Cd4 Mg2 S1 Se4 Te1 [C2/m], under biaxial strain of -0.75% in the (001) plane
functional: r²SCAN
lattice constant a: 6.890 Å
lattice constant b: 11.93 Å
lattice constant c: 6.948 Å
density: 5.997 g/cm³
mean distance to the nearest neighbour: 2.742 Å
shortest distance from Se to its first shell of neighbours: 2.738 Å

As1 Cd1 I1 Sr1 [R3̄m]
functional: r2SCAN+D3(BJ)
lattice constant a: 4.509 Å
lattice constant c: 43.98 Å
density: 5.172 g/cm³
mean distance to the nearest neighbour: 2.977 Å
shortest distance from Cd to its first shell of neighbours: 2.740 Å
longest distance from Cd to its first shell of neighbours: 2.807 Å

ordered Sn₀.₂₅Ge₀.₆₂₅Si₀.₁₂₅ [R3m]
functional: GGA-PBEsol
lattice constant a: 4.117 Å
lattice constant c: 41.28 Å
density: 5.168 g/cm³
mean distance to the nearest neighbour: 2.511 Å

Fe3 Ir1 Sc2 [R3̄m]
functional: GGA-PBEsol
lattice constant a: 4.842 Å
lattice constant c: 12.57 Å
density: 8.776 g/cm³
mean distance to the nearest neighbour: 2.580 Å

C1 Mo2 N3 Nb2 [P2/m]
functional: r²SCAN
lattice constant a: 5.104 Å
lattice constant b: 2.945 Å
lattice constant c: 5.518 Å
density: 8.643 g/cm³
mean distance to the nearest neighbour: 2.178 Å
β of the conventional cell: 90.44 °

Co4 Fe1 Mn1 [P6/mmm], +2.4% [0001] uniaxial strain
functional: GGA-PBEsol
remark: doubtful
lattice constant a: 3.893 Å
lattice constant c: 4.958 Å
density: 8.841 g/cm³
mean distance to the nearest neighbour: 2.325 Å
shortest distance from Mn to its first shell of neighbours: 2.479 Å
longest distance from Mn to its first shell of neighbours: 2.582 Å

As3 Sn1 [Pmm2]
functional: r²SCAN
lattice constant a: 3.879 Å
lattice constant b: 5.533 Å
lattice constant c: 4.342 Å
density: 6.120 g/cm³
mean distance to the nearest neighbour: 2.606 Å
mean distance from As to its 6 nearest neighbours: 2.885 Å

Ga2 S2 Se2 Sr1 [Cccm]
functional: r²SCAN
lattice constant a: 6.169 Å
lattice constant b: 10.74 Å
lattice constant c: 10.81 Å
density: 4.163 g/cm³
mean distance to the nearest neighbour: 2.448 Å
mean distance from Ga to its 4 nearest neighbours: 2.359 Å

Cd1 Hg1 Te4 Zn2 [R3m]
functional: r²SCAN
lattice constant a: 4.477 Å
lattice constant c: 44.11 Å
density: 6.208 g/cm³
mean distance to the nearest neighbour: 2.712 Å

Fe3 Ga1 [Immm], -1% [010] uniaxial strain
functional: r²SCAN
lattice constant a: 3.103 Å
lattice constant b: 3.986 Å
lattice constant c: 7.889 Å
density: 8.075 g/cm³
mean distance to the nearest neighbour: 2.476 Å
shortest distance from Fe to its first shell of neighbours: 2.460 Å

Cu3AlS4 [I-42m], +2.25% uniaxial strain along [001]
functional: r²SCAN
lattice constant a: 5.159 Å
lattice constant c: 10.80 Å
density: 3.997 g/cm³
mean distance to the nearest neighbour: 2.267 Å
shortest distance from Al to its first shell of neighbours: 2.269 Å
longest distance from Al to its first shell of neighbours: 2.269 Å

Sn1 Sr2 Te3 [C2/m]
functional: GGA-PBEsol
lattice constant a: 7.968 Å
lattice constant b: 4.603 Å
lattice constant c: 11.35 Å
density: 5.401 g/cm³
mean distance to the nearest neighbour: 3.242 Å
mean distance from Sr to its 6 nearest neighbours: 3.292 Å

Au1 Cs3 I2 [I4/mmm]
functional: r²SCAN
lattice constant a: 5.417 Å
lattice constant c: 22.86 Å
density: 4.205 g/cm³
mean distance to the nearest neighbour: 3.763 Å

SiSSe [C2/m]
functional: HSE06+D3
lattice constant a: 11.84 Å
lattice constant b: 5.694 Å
lattice constant c: 5.706 Å
density: 2.736 g/cm³
mean distance to the nearest neighbour: 2.177 Å
β of the conventional cell: 118.6 °
observed: SiSSe (phase not stated): density = 2.67 g/cm³ (orthorhombic, shock-synthesised, X-ray density)

Al2 Mg2 S3 Te2 [P3̄m1], under biaxial strain of -0.8% in the (0001) plane
functional: HSE06+D3
lattice constant a: 3.897 Å
lattice constant c: 16.17 Å
density: 3.545 g/cm³
mean distance to the nearest neighbour: 2.413 Å
shortest distance from Al to its first shell of neighbours: 2.162 Å
longest distance from Al to its first shell of neighbours: 2.162 Å

Cu1 Ir1 Nb1 W1 [Pmm2]
functional: r²SCAN
lattice constant a: 2.764 Å
lattice constant b: 4.446 Å
lattice constant c: 4.824 Å
density: 14.92 g/cm³
mean distance to the nearest neighbour: 2.720 Å

brownmillerite Sr₂In₂O₅, under biaxial strain of +2.4% in the (100) plane
functional: r²SCAN
lattice constant a: 15.48 Å
lattice constant b: 6.213 Å
lattice constant c: 5.977 Å
density: 5.601 g/cm³
mean distance to the nearest neighbour: 2.182 Å
shortest distance from In to its first shell of neighbours: 2.029 Å
observed: Sr2In2O5 (Ima2): a = 15.84, b = 6.049, c = 5.81 Å (diffraction, on the paper's own axes)

Hf1 La2 N2 O4 Zr1 [C2]
functional: r²SCAN
lattice constant a: 10.03 Å
lattice constant b: 5.878 Å
lattice constant c: 5.870 Å
density: 7.562 g/cm³
mean distance to the nearest neighbour: 2.175 Å
β of the conventional cell: 125.7 °

AgRhS2 [R-3m]
functional: HSE
lattice constant a: 3.541 Å
lattice constant c: 21.31 Å
density: 5.917 g/cm³
mean distance to the nearest neighbour: 2.363 Å

ordered Hf₀.₅Zr₀.₅O₂ [Pmn2₁], +3% [100] uniaxial strain
functional: r²SCAN
lattice constant a: 3.433 Å
lattice constant b: 5.519 Å
lattice constant c: 6.442 Å
density: 9.080 g/cm³
mean distance to the nearest neighbour: 2.121 Å
shortest distance from Hf to its first shell of neighbours: 2.097 Å

Co1 Ni1 Pt2 [P2/m]
functional: r²SCAN
lattice constant a: 4.530 Å
lattice constant b: 2.709 Å
lattice constant c: 4.673 Å
density: 15.66 g/cm³
mean distance to the nearest neighbour: 2.637 Å
β of the conventional cell: 110.1 °

fergusonite LaNbO₄
functional: r²SCAN
lattice constant a: 7.399 Å
lattice constant b: 11.56 Å
lattice constant c: 5.240 Å
density: 5.853 g/cm³
mean distance to the nearest neighbour: 1.973 Å
β of the conventional cell: 131.5 °
observed: a = 5.558, b = 11.529, c = 5.201 Å (monoclinic fergusonite, 300 K, I2/a setting, powder XRD, on the paper's own axes), density = 5.906 g/cm³ (monoclinic, powder, X-ray density, XRD unit cell)

K1 Na1 Nb2 O6 [Pm], under biaxial strain of -2.25% in the (001) plane
functional: r²SCAN
lattice constant a: 3.960 Å
lattice constant b: 3.852 Å
lattice constant c: 8.275 Å
density: 4.525 g/cm³
mean distance to the nearest neighbour: 2.021 Å
strain normal to the (001) plane: 3.787 %
observed: unstrained K0.5Na0.5NbO3 (alloy, Amm2): density = 4.46 g/cm³ (hot-pressed, dense ceramic)

Ga3 In1 P2 Sb2 [P4̄m2]
functional: HSE
lattice constant a: 4.179 Å
lattice constant c: 11.82 Å
density: 5.060 g/cm³
mean distance to the nearest neighbour: 2.524 Å
shortest distance from P to its first shell of neighbours: 2.445 Å
longest distance from P to its first shell of neighbours: 2.564 Å